Calculated properties

When orthorhombic zirconia in Pnma, orthorhombic is calculated with rigid-ion Morse (force field), the volume is 22.0 Å³ per atom. Measurements on ZrO2 (P21/c) find a volume of 11.88 Å³/atom (diffraction).

When tetragonal Ni6GeSi in P4/mmm, tetragonal (under biaxial strain of -3.6% in the (001) plane) is calculated with GGA-PBEsol, the volume is 10.3 Å³ per atom.

We ran MACE-MPA-0 (machine-learned potential) on ZrOS in P-4m2 (at 5 GPa) and found that its volume is 17.6 Å³ per atom. As measured, ZrOS (P213) at ambient pressure has a volume of 15.40 Å³/atom (diffraction).

We ran GGA-PBEsol on CaCu5-type YNi5 (under biaxial strain of +2% in the (0001) plane) and found that its volume is 13.4 Å³ per atom. Measurements on unstrained YNi5 (P6/mmm) find a volume of 13.58 Å³/atom (diffraction).

When rhombohedral InGa4As2Sb3 in R3m, rhombohedral is calculated with PET-OMat-S (machine-learned potential), the volume is 28.7 Å³ per atom.

When Fe in Fm-3m (-0.8% biaxial strain in the (001) plane) is calculated with GGA-PBEsol (remark: doubtful), the volume is 9.8 Å³ per atom. Experiment gives unstrained Fe (Im-3m) a volume of 11.70 Å³/atom (8 K, diffraction).

We ran GGA-PBEsol on Ti2Ag in I4/mmm (at 4.5 GPa) and found that its volume is 16.0 Å³ per atom.

We ran GGA-PBEsol on TiNbCN in R3m and found that its volume is 10.2 Å³ per atom.